Calculated properties

| Crystal | Symmetry | experiment | Theory | Remark | Result |
|---|---|---|---|---|---|
| TaGaSr2O6 | I4/m | - | HSE06 hybrid DFT | - | a-axis lattice thermal conductivity at 300 K (BTE, HSE06) 3.75 W/mK; b-axis lattice thermal conductivity at 300 K (HSE06, phonon BTE) 3.75 W/mK; lattice part of the thermal conductivity parallel to c at 300 K (Boltzmann transport theory, HSE06 hybrid DFT) 4.66 W/mK; MFP below which phonons contribute 50% of κ_lat at 300 K (HSE06, BTE) 2.9 nm; orientation-averaged phonon thermal conductivity at 300 K excluding phonon-isotope scattering (BTE with the HSE06 hybrid functional) 4.06 W/mK; relative contribution of four-phonon processes to the scattering of heat-carrying modes at 300 K, from the Boltzmann transport equation with HSE06 15.5 % |
| Li2PdO2 | Immm | - | HSE06 hybrid DFT | - | total magnetic moment per atom 0.00 μB per atom |
| (11-20) CdMgTeSe surface | R3m | - | r2SCAN+rVV10 | - | E_surf 0.43 J m⁻² |
| Li4Sr2MgGe2N6 | C2/m | - | r2SCAN meta-GGA | - | shear modulus 69 GPa; Young's modulus of elasticity 165 GPa |
| NbTa3Li4O12 | R3 | - | r2SCANh | - | static relative permittivity 35.2 |
| AuGe | P63/mmc | - | r2SCAN meta-GGA | - | bulk modulus K 100 GPa |
| TiNb4Mo3 | P4/mmm | - | r2SCAN meta-GGA | - | calculated density 8.74 g/cm^3; energy relative to the most stable decomposition products 24 meV per atom; cohesion energy 6.00 eV atom⁻¹; density of states at the Fermi level 1.03 per eV per atom |
| (10-13) MoHfN2 surface | P63/mmc | - | r2SCAN meta-GGA | - | E_surf 0.31 J m⁻² |
| V4Ga2O9 | P-3c1 | - | r2SCAN+rVV10 | - | bulk modulus K 232 GPa |
| Gd2OSe2 | Pnma | volume = 22.22 Å³/atom (153 K, diffraction) | r2SCAN meta-GGA | - | average volume per atom 22.7 Å3/atom |
| SrTb2O4 | Pnma | - | r2SCAN meta-GGA | - | calculated density 7.53 g/cm^3; energy relative to the most stable decomposition products -6 meV per atom |
| Ru6NbSc5 | P-3m1 | - | r2SCAN meta-GGA | - | enthalpy of formation -0.60 eV atom⁻¹ |
| CuMn3Nd2Ge4 | P-4m2 | - | r2SCAN meta-GGA | 4f moments left out | total magnetic moment per atom 0.00 μB per atom |
| CdCN2 | R-3m | - | optB86b-vdW | - | calculated density 4.78 g/cm^3; energy relative to the most stable decomposition products 62 meV per atom |
| half-Heusler IrZrAs | - | - | HSE06 hybrid DFT | - | calculated band-gap energy 1.06 eV |
| antiperovskite IrMn3N | - | - | r2SCAN meta-GGA | - | total magnetic moment per atom 0.00 μB per atom |